DFT results

compound	symmetry	case	theory	result	experiment
full-Heusler TiRu2Ge	-	-	HSE06	calculated band gap 0.69 eV	-
As2Cl6O	Cm	-	r2SCAN+rVV10	volume 30.1 Å³/atom	-
SnLi9	I41/a	-	r2SCAN	density 1.56 g/cm³; cohesive energy 1.94 eV/atom; states at Fermi level 0.26 per eV per atom	-
Sr2CrOsO5	I4mm	-	r2SCAN	formation energy -2.18 eV/atom	-
AuAgK2S2	Pmma	-	r2SCAN	magnetic moment 0.00 μB/atom	-
CrRuO4	I41md	-	r2SCAN	formation energy -1.68 eV/atom	-
monoclinic FeGe	-	-	PBE	largest atomic moment 1.95 μB; magnetisation 0.39 T; size of the spin polarisation at Fermi level 11 %; lead of parallel spins over the best other order -2 meV per magnetic atom	ordered moment 1.85 μB (monoclinic (CoGe type), for Fe, 20 K, 4i site); FeGe (P213): net moment 0.5 μB/atom (on a bulk sample)
BaMnON	P31	-	r2SCAN+rVV10	magnetic moment 0.00 μB/atom	-
CrUO6	Cccm	no spin	r2SCAN+U	density 4.08 g/cm³	-
inverse spinel Fe2CoO4	P4122	-	HSE06	calculated band gap 2.86 eV	-
Bi2SnK2	Ibam	-	PBE	formation energy -0.28 eV/atom	-
ordered Zr0.5Ti0.5Cr2	P63mc	-	r2SCAN	formation energy 0.17 eV/atom	-